Compound	Space group	Case	Theory	Remark	Result	expt.
orthorhombic Cd₂ZnS₂Se	Imm2, orthorhombic	-1.2% strain applied along the [010] axis	PBEsol	doubtful	total (electronic + ionic) dielectric constant 10	-
rhombohedral CuTlO₂	R-3m, rhombohedral	external pressure of 6 GPa	PBE	doubtful	mean Tl-site bond distance (CN = 2) 2.344 angstrom	-
orthorhombic La₂AlInGeSi	Imm2, orthorhombic	+1.5% strain applied along the [100] axis	PBEsol	-	lattice parameter a 4.371 angstrom; unit-cell edge length b 4.375 angstrom; c 14.98 angstrom; mass per unit volume 6.031 g/cm3; mean distance to the closest neighbouring atom 2.718 angstrom; minimum distance from Al to its nearest neighbors 2.439 angstrom	-
tetragonal TiSe₂ (titanium diselenide)	P4₂/nmc, tetragonal	-	PBE	doubtful	N(E) within ~0.2 eV of E_F 0.244 states/eV per atom	-
tetragonal FeSb₂ (iron diantimonide)	I4/mcm, tetragonal	-	PBEsol	-	total magnetic moment per atom 0.0 μ_B/atom	-
monoclinic TaW₅N₆	C2/m, monoclinic	-	LDA	-	formation energy from the elements -0.8 eV/atom	-
monoclinic Sn₂SiGe₃	Cm, monoclinic	+1.5% strain applied along the [010] axis	GFN1-xTB (tight binding)	-	V/N 26 Å^3/atom	-
cubic Fe₃Si (triiron silicide)	Pm-3n, cubic	at the lattice parameters of V₃Si	PBEsol	-	mean distance to the closest neighbouring atom 2.393 angstrom; mean Fe-site bond distance (CN = 14) 2.702 angstrom	-
rhombohedral Si₅C₃Ge₂	R3m, rhombohedral	external pressure of 2.5 GPa	PBE	-	calculated VBM–CBM gap 0.0 eV	-
monoclinic CaScBiTe₂Se₂	P2/m, monoclinic	-	PET-OMat-S (machine-learned potential)	-	polycrystalline shear modulus in the Voigt-Reuss-Hill approximation 22.17 GPa; E_VRH 54.98 GPa; ν_VRH 0.240; v_L (polycrystal) 3.445 km/s; transverse sound velocity v_t of the polycrystalline aggregate 2.014 km/s; θ_D from elastic constants 212.4 K	-
Ge2BiSb3Te8	Pm	-	rev-vdW-DF2	doubtful: the gap is so narrow that the bands may be inverted	electron band mass 0.12 m₀	-
cubic NiCo₂S₄ (nickel cobalt sulfide)	Fd-3m, cubic	biaxially strained by -3.6% in the (110) plane	PBEsol	-	mass per unit volume 5.423 g/cm3; mean distance to the closest neighbouring atom 2.130 angstrom; minimum distance from S to its nearest neighbors 2.109 angstrom; longest S–X distance (X = first-shell neighbor) 2.218 angstrom; relative change in the (110) interplanar spacing 3.313 %	-
tetragonal ordered Mg₀.₅Hg₀.₅Cl₂	P-4m2, tetragonal	external pressure of 1 GPa	LDA	-	V/N 22 Å^3/atom	-
monoclinic HfGeSiO₆	P2, monoclinic	-	PBEsol	-	V/N 18 Å^3/atom	-
4H-germanium	-	-	GFN1-xTB (tight binding)	-	V/N 24 Å^3/atom	Ge (Fd-3m): volume = 22.64 Å³/atom (298 K, diffraction)
rhombohedral Cr₃FeSi₄	R3, rhombohedral	-	MACE-MPA-0 (machine-learned potential)	-	elastic constant C44 109.0 GPa	-
monoclinic Mg₃Al₂N₄	C2/c, monoclinic	-	revTPSS	doubtful	reciprocal of the direction-averaged inverse hole effective mass 0.702 m₀	-
tetragonal KNaMg₂As₂	P4mm, tetragonal	biaxially strained by +1.5% in the (100) plane	TPSS	-	calculated E_g (direct) 1.073 eV	-
SnSiS2Se2	-	sheet, on the lattice of SnGeS2Se2	HSE06	doubtful	ionisation energy 6.8 eV	-
PbSi2N4	I-42d	-	GFN1-xTB (tight binding)	-	V/N 13 Å^3/atom	-
cubic Ag2O	Pn-3m	-	LDA+U	without LO-TO splitting	maximum zone-center phonon frequency (no LO-TO splitting) 599 cm⁻¹	highest zone-centre phonon = 540 cm⁻¹ (powder, 300 K, far-infrared absorption)
hexagonal Co₆TaGeSi	P-6, hexagonal	-	MACE-MPA-0 (machine-learned potential)	without LO-TO splitting	maximum zone-center phonon frequency (no LO-TO splitting) 297 cm⁻¹	-
orthorhombic ordered Si₀.₅Ge₀.₅O₂	Cmmm, orthorhombic	-	PBEsol	-	compression modulus 270 GPa	-
orthorhombic PbGeSSe	Pmc2₁, orthorhombic	biaxially strained by -1% in the (010) plane	HSE06@PBE	doubtful	calculated VBM–CBM gap 1.2 eV	-
monoclinic MnPS₃ (manganese phosphorus trisulfide)	C2/m, monoclinic	-1.5% strain applied along the [010] axis	LDA	-	total magnetic moment per atom 0.0 μ_B/atom	-
tetragonal HfTiZr₂O₈	I-42m, tetragonal	biaxially strained by +2.25% in the (001) plane	LDA	-	calculated E_g (direct) 3.351 eV	-
Hg2ZnTe3	C2	-	PBEsol	doubtful: the gap is so narrow that the bands may be inverted	electron band mass 0.23 m₀	-
orthorhombic RuMnO₄	Pmmm, orthorhombic	biaxially strained by -1% in the (001) plane	PBEsol	-	longest Ru–X distance (X = first-shell neighbor) 1.934 angstrom; relative change in the (001) interplanar spacing 0.508 %	-
trigonal In₂AlSb₃	P3m1, trigonal	-1% strain applied along the [11-20] axis	LDA	-	calculated E_g (direct) 0.205 eV	-
monoclinic NiI₂ (nickel(II) iodide)	C2/m, monoclinic	-2.4% strain applied along the [100] axis	PBE	-	total magnetic moment per atom 0.0 μ_B/atom	-
trigonal ordered MoSe₁.₅Te₀.₅	P3m1, trigonal	+1% strain applied along the [11-20] axis	SevenNet-0+D3(BJ) (machine-learned potential)	-	V/N 21 Å^3/atom	-
In2GaAs3	Cm	Cm order	PBE	-	ΔE vs. Imm2 order 5.959 meV per atom	-